Computed values

triclinic Ag2Mo2O7
functional: rMGGAC
calculated lowest direct band-gap energy E_dir: 1.537 eV
expt.: smallest direct gap = 2.71 eV (diffuse reflectance)

2H-CsNiF3, spins alternating (0001) planes
functional: HSE06
calculated lowest direct band-gap energy E_dir: 6.439 eV
maximum site-projected spin moment: 1.770 μ_B
expt.: CsNiF3 (P63/mmc): ordered moment = 2.26 μB (for Ni, neutron diffraction)